DFT results

La2NiO4 (space group Cmce) by HSE06 (remark: doubtful: the run may have ended in a false, metastable or unconverged electronic or spin state) => theoretical band gap 0.00 eV; vs experimental value: band gap = 4.0 eV (charge-transfer gap from optical and X-ray absorption spectra)
MnRuCoSn (space group F-43m) by MACE-MPA-0 (machine-learned potential) => formation energy -0.08 eV/atom
AlNaP2S6 (space group Fdd2, no. 43), neutral interstitial Na (Na_i), 40-atom supercell, referenced to the pure elements by TM (remark: doubtful: it includes the strain energy of another functional's geometry) => formation energy -0.26 eV
BiCuSeTe (space group R-3m, no. 166), nanosheet, 2L by HSE06+D3 => ionization energy 5.44 eV
Sc4AuGa3 (space group P4/mmm), (110) surface, 9.4 Å film by r2SCAN+D3(BJ)-ATM => density of states within about 0.2 eV of the Fermi level 0.762 states/eV per atom
Cu3La4S4O4 (space group Fmm2, no. 42) by r2SCAN+D3(BJ) => density of states within about 0.4 eV of the Fermi level 0.414 states/eV per atom
LiReO3 (space group R3c), neutral Re-on-Li antisite, 40-atom cell by HSE06 => density of states within about 0.4 eV of the Fermi level 0.341 states/eV per atom
FeMn4Ta5 (space group P4/mmm, no. 123), (110) surface, 4.3-Å-thick slab by PET-OMat-S (machine-learned potential) => surface energy 2.53 J/m2
GaAg2CaS4 (space group I-42m, no. 121), (100) surface, 10.2-Å-thick slab by PBEsol => density of states within about 0.2 eV of the Fermi level 0.430 states/eV per atom
Al4CuNi2Co (space group P4mm, no. 99), neutral Ni vacancy (VNi) (site 1 of 2), 32 atoms/cell by PBEsol+DMFT => largest lasting moment of a d shell in the paramagnet 0.307 μB, largest instantaneous moment of a d shell 1.342 μB
MgLaAg (space group P31m), Pt substituting for Ag (next to 3 La and 6 Mg), 1 in 9 by AM05 (remark: doubtful: it includes the strain energy of another functional's geometry) => substitution energy -1.49 eV
In3Pd2Sc3 (space group P-62m, no. 189), (10-10) surface, 12.8-Å-thick slab by PBEsol => surface energy 1.60 J/m2